crystal	space group	case	theory	remark	calculated Eg (direct) [eV]	lab value
Zn5S3Se2	Cm	+3% uniaxial strain along [001]	DFT-PBE	-	1.380	-
diaspore (HAlO2)	Pnma, no. 62	-	DFT-PBEsol	-	5.946	-
Al4Se3S	P3m1	-	GW (G₀W₀@PBE)	-	3.301	-
rock-salt potassium bromide	-	under 1 GPa	DFT-HSE06	-	5.606	KBr (Fm-3m) at ambient pressure: band gap = 7.4 eV
tetragonal In6P5As	P-4m2, no. 115	-	HSE06@PBE	-	1.137	-
PbSrHfSnO6	Pmmm	at 9 GPa	HSE06@PBE	-	4.795	-
cubic perovskite CsHgF3	Pm-3m	-	GW (G₀W₀@PBE)	-	4.327	-
orthorhombic Al3As2Sb	Imm2, no. 44	(001) biaxial strain, ε = -2%	HSE06@PBE	-	1.593	-
rhombohedral GaAlO3	R3c, no. 161	(0001) biaxial strain, ε = -0.75%	DFT (LDA)	-	4.056	GaAlO3 (alloy, R-3c): band gap = 6.45 eV (film, XPS energy-loss onset)
orthorhombic MgZnSeTe	Pmm2, no. 25	(001) biaxial strain, ε = +1.5%	GW (G₀W₀@PBEsol)	-	2.250	-
h-boron nitride	P63/mmc, no. 194	-	GLLB-SC	-	6.375	BN (hexagonal (layered), P63/mmc): smallest direct gap = 6.42 eV (film, 300 K, photocurrent excitation spectroscopy)
rhombohedral GaS (gallium(II) sulfide)	R3m, no. 160	-	HSE06@PBE	-	2.363	GaS (P63/mmc): smallest direct gap = 2.92 eV (modulated reflectance at room temperature)
monoclinic Cd2Zn8S8TeSe	Pm, no. 6	-	DFT-PBE	-	0.634	-
monoclinic Ga4AlAs3Sb2	Cm, no. 8	(001) biaxial strain, ε = +0.8%	DFT-PBE	doubtful: the gap is so narrow that the bands may be crossed or inverted	0.035	-
orthorhombic BaSrZr2O6	Amm2, no. 38	(001) biaxial strain, ε = +3.6%	HSE06@PBE	-	5.006	-
rhombohedral ScInO3	R3c, no. 161	(10-10) biaxial strain, ε = -0.5%	RPBE	-	2.536	-
rhombohedral Al2AsSb	R3m, no. 160	-	PBEsol0	-	1.810	-
monoclinic Y6InAlN8	C2/m, no. 12	-	HSE06+D3(BJ)-ATM	-	1.795	-
SnS2	-	sheet, +0.8% uniaxial strain along a shortest lattice vector	WC	-	1.796	-
rutile TiO2	P42/mnm	-	GW (G₀W₀@PBEsol)	-	3.277	smallest direct gap = 3.2 eV (rutile)
1T-titanium(IV) sulfide	-	(0001) biaxial strain, ε = +1%	r2SCAN+rVV10	-	0.664	-
WZ aluminum arsenide	-	-	DFT (LDA)	-	1.700	AlAs (zincblende, F-43m): smallest direct gap = 3.03 eV (300 K, excitonic gap, high impurity content, photoluminescence)
Sc2CCl2	P-3m1	on the lattice of Ti2CCl2	LDA (VWN)	-	0.666	-
hexagonal YN (yttrium mononitride)	P63/mmc, no. 194	relaxed from the NiAs structure type	DFT-PBE	-	0.281	YN (Fm-3m): smallest direct gap = 1.45 eV (powder, optical absorption edge)